DFT results

Crystal & Space group & System & experiment & Method & Remark & Result \\
\hline
AuMn & Pm$\bar{3}$m & - & - & WC & not the ground state & ΔE$_{f}$ 0.05 eV atom⁻¹ \\
purple plague (Al$_{2}$Au) & Fm$\bar{3}$m & uniaxial [111] strain of +0.5% & - & PET-OMAD-S (machine-learned potential) & - & minimum optical phonon frequency ω$_{min}$ at the Γ point (imaginary modes negative) 219.2 cm-1 \\
GeSi & P$\bar{6}$m2 & - & Si0.5Ge0.5 (alloy, amorphous): optical gap = 1.43 eV (film, hydrogenated a-Si,Ge:H, about 50 at.% Ge, magnetron sputtered, Tauc plot) & HSEsol & - & computed energy gap 0.66 eV \\
BeCSnTe & I2$_{1}$2$_{1}$2$_{1}$ & - & - & r2SCAN+D3(BJ) & doubtful: it includes the strain energy of another functional's geometry & ΔE$_{f}$ 0.44 eV atom⁻¹ \\
Ge$_{2}$SSe & R$\bar{3}$m & - & - & PET-OMat-S (machine-learned potential) & - & bulk modulus 58 GPa \\
SeSiZr & P4/nmm & - & density = 5.98 g/cm³ (tetragonal, X-ray density), a = 3.63, c = 8.36 Å (PbFCl type, X-ray diffraction) & DFT-PBEsol & - & mass density 6.104 g/cm^3; average nearest-neighbor distance ⟨d$_{NN}$⟩ 2.676 Å; cell parameter a 3.603 Å; average distance from the Zr site to its 9 nearest neighbors 2.797 Å \\
C$_{2}$In$_{2}$Mn$_{3}$Re$_{3}$ & P$\bar{4}$m2 & - & - & SCAN & not the ground state & density of electronic states g(E) within roughly 0.2 eV on either side of the Fermi level 0.697 states/eV per atom; electron spin polarization in an energy window around E$_{F}$ -19.88 %; largest local spin magnetic moment μ$_{spin}$ 3.269 Bohr magnetons \\
zinc-blende CdTe & F-43m & - & band gap = 1.49 eV (zincblende, 298 K, direct) & PW91 & - & computed direct gap E$_{g}$,dir 0.572 eV \\
GeSiSn$_{2}$ & P3m1 & +0.75% biaxial strain parallel to (0001) & - & GFN1-xTB (tight binding) & - & elastic strain energy 1.008 meV/atom; average of the two in-plane principal stresses (tension taken as positive) 0.788 GPa \\
AlN & Fm-3m & - & AlN (P63mc): volume = 10.43 Å³/atom (diffraction) & PET-OMat-S (machine-learned potential) & - & V/N 8.4 Å^3/atom \\
N$_{8}$Sc$_{7}$Y & P2/m & ε$_{biax}$ = -4.5% in the (001) plane, all other strains zero & - & DFT-PBEsol & - & elastic strain energy 84.93 meV/atom; average of the two in-plane principal stresses (tension taken as positive) -28.32 GPa \\
CN$_{2}$Ta$_{3}$ & Ima2 & - & - & PET-OMat-S (machine-learned potential) & - & ΔE$_{f}$ -0.91 eV atom⁻¹ \\
RuNbN2 & R-3m & - & - & MACE-MPA-0 (machine-learned potential) & - & minimum optical phonon frequency ω$_{min}$ at the Γ point (imaginary modes negative) -216.2 cm-1 \\
Zn2SnGeO6 & R3 & +2% biaxial strain in the (0001) plane & - & DFT-PBE & - & computed direct gap E$_{g}$,dir 1.046 eV \\
orthorhombic PtSi & - & - & - & PET-OMAD-S (machine-learned potential) & - & bulk modulus 188 GPa \\
tetragonal SiS2 & I-42d & - & SiS2 (bulk chain structure of edge-sharing tetrahedra, Ibam): highest zone-centre phonon = 630 cm⁻¹ (Raman) & PET-OMat-S+D3(BJ) (machine-learned potential) & without LO-TO splitting & highest-frequency Γ mode without LO–TO splitting 543 cm-1 \\
AgIn$_{2}$LiSe$_{4}$ & I$\bar{4}$ & - & - & DFT-PBEsol & doubtful & ε$_{∞}$ (isotropic average) 7.795 \\
Al$_{2}$GaIn$_{2}$P$_{5}$ & Imm2 & - & - & DFT-PBEsol & - & ΔE$_{f}$ -0.38 eV atom⁻¹ \\
Ge$_{3}$Si & P$\bar{4}$m2 & - & - & DFT (r2SCAN) & - & ΔE$_{f}$ 0.01 eV atom⁻¹ \\
antiperovskite OSnSr$_{3}$ & - & - & - & LAK & - & V/N 28.1 Å^3/atom \\
Al$_{9}$Ti$_{2}$W & P4/mmm & - & - & DFT-PBEsol & - & computed energy gap 0.00 eV \\
AlBP$_{2}$ & P3m1 & - & - & DFT-PBE & - & computed energy gap 0.48 eV \\
CdNiPt$_{2}$ & C2/m & +0.5% biaxial strain parallel to (010) & - & LDA (VWN) & - & density of electronic states g(E) within roughly 0.2 eV on either side of the Fermi level 0.956 states/eV per atom; Fermi velocity averaged over the Fermi surface 3.428 10⁵ m/s \\
VMnFe4 & P-6m2 & - & - & MACE-MPA-0 (machine-learned potential) & - & V/N 12.0 Å^3/atom \\
GeO$_{8}$SiSn$_{2}$ & Pmmm & uniaxial [100] strain of +1.6%, laterally clamped & - & HSE06@PBE & - & computed direct gap E$_{g}$,dir 2.463 eV \\
AgBiCl$_{6}$Cs$_{2}$ double perovskite & - & -1.2% biaxial strain parallel to (111) & - & DFT (LDA) & - & conduction-band effective mass 0.36 m0 \\
AgO$_{3}$Sb & R$\bar{3}$ & with the lattice vectors of KSbO$_{3}$ & unstrained AgO3Sb (Fd-3m): band gap = 2.3 eV (powder, spectroscopic ellipsometry) & DFT-PBEsol & - & computed direct gap E$_{g}$,dir 0.287 eV \\
Ga$_{5}$InN$_{6}$ & R3 & ε$_{biax}$ = +1.6% in the (11$\bar{2}$0) plane, all other strains zero & - & GLLB-SC & - & conduction-band effective mass 0.13 m0 \\
δ-NW & - & - & - & DFT-PBEsol & without LO-TO splitting & highest-frequency Γ mode without LO–TO splitting 483 cm-1 \\
In3GaTeSe3 & Pm & -2.25% biaxial strain in the (001) plane & - & PBE+D3(BJ) & - & conduction-band effective mass 0.09 m0 \\
Si$_{2}$TaTi & Cmmm & with the lattice vectors of ZrTiSi$_{2}$ & - & DFT (r2SCAN) & doubtful & Fermi velocity averaged over the Fermi surface 4.435 10⁵ m/s \\
Fe$_{6}$GePt & P4/mmm & uniaxial [001] strain of -2.4%, laterally clamped & - & WC & - & magnetic moment 1.75 Bohr magnetons per atom \\